orthorhombic ThBi2Te (Cmcm) | the learned potential PET-MAD, at its own relaxed structure and not DFT's | MLIP-relaxed volume: 32.84 Å^3/atom | formation energy ΔE_f with structures relaxed and evaluated by a machine-learned interatomic potential: -0.780 eV atom⁻¹ | formation energy with respect to competing phases, with relaxations and energies from the same ML interatomic potential: 49 meV atom⁻¹
cubic RaBi (Fm-3m) | the learned potential PET-MAD, at its own relaxed structure and not DFT's | MLIP-relaxed volume: 52.02 Å^3/atom | formation energy ΔE_f with structures relaxed and evaluated by a machine-learned interatomic potential: -0.656 eV atom⁻¹
monoclinic CsTlI3 (Cm) | the learned potential PET-MAD, at its own relaxed structure and not DFT's | MLIP-relaxed volume: 49.41 Å^3/atom | formation energy ΔE_f with structures relaxed and evaluated by a machine-learned interatomic potential: -0.986 eV atom⁻¹ | formation energy with respect to competing phases, with relaxations and energies from the same ML interatomic potential: 67 meV atom⁻¹
Ca6Ga7As3 (R3m) | the learned potential PET-MAD, at its own relaxed structure and not DFT's | MLIP-relaxed volume: 22.79 Å^3/atom | formation energy ΔE_f with structures relaxed and evaluated by a machine-learned interatomic potential: -0.798 eV atom⁻¹ | formation energy with respect to competing phases, with relaxations and energies from the same ML interatomic potential: 66 meV atom⁻¹
KNa6BN2 (I4/mmm) | the learned potential PET-MAD, at its own relaxed structure and not DFT's | MLIP-relaxed volume: 22.54 Å^3/atom | formation energy ΔE_f with structures relaxed and evaluated by a machine-learned interatomic potential: -0.283 eV atom⁻¹ | formation energy with respect to competing phases, with relaxations and energies from the same ML interatomic potential: 115 meV atom⁻¹
monoclinic NdRe7Si2 (P2/m) | the learned potential PET-OMat, at its own relaxed structure and not DFT's | MLIP-relaxed volume: 17.66 Å^3/atom | formation energy ΔE_f with structures relaxed and evaluated by a machine-learned interatomic potential: 0.090 eV atom⁻¹ | formation energy with respect to competing phases, with relaxations and energies from the same ML interatomic potential: 399 meV atom⁻¹
rhombohedral Tl2Cd2Te3 (R-3m) | the learned potential PET-MAD, at its own relaxed structure and not DFT's | MLIP-relaxed volume: 35.89 Å^3/atom | formation energy ΔE_f with structures relaxed and evaluated by a machine-learned interatomic potential: -0.448 eV atom⁻¹ | formation energy with respect to competing phases, with relaxations and energies from the same ML interatomic potential: 52 meV atom⁻¹
TlTh2O2 (I4/mmm) | the learned potential PET-MAD, at its own relaxed structure and not DFT's | MLIP-relaxed volume: 21.28 Å^3/atom | formation energy ΔE_f with structures relaxed and evaluated by a machine-learned interatomic potential: -2.566 eV atom⁻¹ | formation energy with respect to competing phases, with relaxations and energies from the same ML interatomic potential: 53 meV atom⁻¹
hexagonal Lu2IrAs2 (P63/mmc) | the learned potential PET-MAD, at its own relaxed structure and not DFT's | MLIP-relaxed volume: 19.93 Å^3/atom | formation energy ΔE_f with structures relaxed and evaluated by a machine-learned interatomic potential: -1.223 eV atom⁻¹ | formation energy with respect to competing phases, with relaxations and energies from the same ML interatomic potential: 152 meV atom⁻¹
hexagonal Th3CoAl3Si2 (P-62m) | the learned potential PET-OMATPES, at its own relaxed structure and not DFT's | MLIP-relaxed volume: 20.80 Å^3/atom | formation energy ΔE_f with structures relaxed and evaluated by a machine-learned interatomic potential: -0.591 eV atom⁻¹ | formation energy with respect to competing phases, with relaxations and energies from the same ML interatomic potential: 45 meV atom⁻¹
Ti2TaIn (Fm-3m) | the learned potential PET-MAD, at its own relaxed structure and not DFT's | MLIP-relaxed volume: 17.74 Å^3/atom | formation energy ΔE_f with structures relaxed and evaluated by a machine-learned interatomic potential: -0.105 eV atom⁻¹ | formation energy with respect to competing phases, with relaxations and energies from the same ML interatomic potential: 50 meV atom⁻¹
tetragonal NaBa2O (P4/nmm) | the learned potential PET-MAD, at its own relaxed structure and not DFT's | MLIP-relaxed volume: 39.51 Å^3/atom | formation energy ΔE_f with structures relaxed and evaluated by a machine-learned interatomic potential: -1.246 eV atom⁻¹ | formation energy with respect to competing phases, with relaxations and energies from the same ML interatomic potential: 187 meV atom⁻¹
trigonal LiMoSbO6 (P3) | the learned potential PET-MAD, at its own relaxed structure and not DFT's | MLIP-relaxed volume: 12.23 Å^3/atom | formation energy ΔE_f with structures relaxed and evaluated by a machine-learned interatomic potential: -1.782 eV atom⁻¹ | formation energy with respect to competing phases, with relaxations and energies from the same ML interatomic potential: 161 meV atom⁻¹
rhombohedral U2Re24Be3 (R3m) | the learned potential PET-OMATPES, at its own relaxed structure and not DFT's | MLIP-relaxed volume: 14.93 Å^3/atom | formation energy ΔE_f with structures relaxed and evaluated by a machine-learned interatomic potential: 0.018 eV atom⁻¹ | formation energy with respect to competing phases, with relaxations and energies from the same ML interatomic potential: 127 meV atom⁻¹
rhombohedral MoBe4C3 (R-3m) | the learned potential PET-MAD, at its own relaxed structure and not DFT's | MLIP-relaxed volume: 7.67 Å^3/atom | formation energy ΔE_f with structures relaxed and evaluated by a machine-learned interatomic potential: -0.165 eV atom⁻¹ | formation energy with respect to competing phases, with relaxations and energies from the same ML interatomic potential: 86 meV atom⁻¹
rhombohedral LiLaZn2I (R-3m) | the learned potential PET-MAD, at its own relaxed structure and not DFT's | MLIP-relaxed volume: 23.71 Å^3/atom | formation energy ΔE_f with structures relaxed and evaluated by a machine-learned interatomic potential: -0.749 eV atom⁻¹ | formation energy with respect to competing phases, with relaxations and energies from the same ML interatomic potential: 60 meV atom⁻¹
orthorhombic LuIrB (Pnma) | the learned potential PET-MAD, at its own relaxed structure and not DFT's | MLIP-relaxed volume: 15.41 Å^3/atom | formation energy ΔE_f with structures relaxed and evaluated by a machine-learned interatomic potential: -0.776 eV atom⁻¹ | formation energy with respect to competing phases, with relaxations and energies from the same ML interatomic potential: 87 meV atom⁻¹
hexagonal Na2Mo3Te3 (P-6m2) | the learned potential PET-MAD, at its own relaxed structure and not DFT's | MLIP-relaxed volume: 25.11 Å^3/atom | formation energy ΔE_f with structures relaxed and evaluated by a machine-learned interatomic potential: -0.545 eV atom⁻¹ | formation energy with respect to competing phases, with relaxations and energies from the same ML interatomic potential: 71 meV atom⁻¹
tetragonal AuHg4 (I4/mmm) | the learned potential PET-MAD, at its own relaxed structure and not DFT's | MLIP-relaxed volume: 24.91 Å^3/atom | formation energy ΔE_f with structures relaxed and evaluated by a machine-learned interatomic potential: 0.181 eV atom⁻¹ | formation energy with respect to competing phases, with relaxations and energies from the same ML interatomic potential: 190 meV atom⁻¹
trigonal ScGa2Se3Br2 (P-3m1) | the learned potential PET-MAD, at its own relaxed structure and not DFT's | MLIP-relaxed volume: 27.48 Å^3/atom | formation energy ΔE_f with structures relaxed and evaluated by a machine-learned interatomic potential: -1.204 eV atom⁻¹ | formation energy with respect to competing phases, with relaxations and energies from the same ML interatomic potential: 55 meV atom⁻¹
hexagonal MgPt3Al2 (P6/mmm) | the learned potential PET-MAD, at its own relaxed structure and not DFT's | MLIP-relaxed volume: 17.66 Å^3/atom | formation energy ΔE_f with structures relaxed and evaluated by a machine-learned interatomic potential: -0.958 eV atom⁻¹ | formation energy with respect to competing phases, with relaxations and energies from the same ML interatomic potential: 103 meV atom⁻¹
hexagonal LiThSi (P-62m) | the learned potential PET-MAD, at its own relaxed structure and not DFT's | MLIP-relaxed volume: 21.81 Å^3/atom | formation energy ΔE_f with structures relaxed and evaluated by a machine-learned interatomic potential: -0.514 eV atom⁻¹ | formation energy with respect to competing phases, with relaxations and energies from the same ML interatomic potential: 5 meV atom⁻¹
SrPdSbAs (Ama2) | the learned potential PET-MAD, at its own relaxed structure and not DFT's | MLIP-relaxed volume: 27.07 Å^3/atom | formation energy ΔE_f with structures relaxed and evaluated by a machine-learned interatomic potential: -0.794 eV atom⁻¹ | formation energy with respect to competing phases, with relaxations and energies from the same ML interatomic potential: 83 meV atom⁻¹
monoclinic hafnium(IV) nitride (C2/m) | the learned potential PET-MAD, at its own relaxed structure and not DFT's | MLIP-relaxed volume: 13.03 Å^3/atom | formation energy ΔE_f with structures relaxed and evaluated by a machine-learned interatomic potential: -1.893 eV atom⁻¹ | formation energy with respect to competing phases, with relaxations and energies from the same ML interatomic potential: -85 meV atom⁻¹; vs measured: Hf3N4 (I-43d): volume 10.75 Å³/atom (diffraction)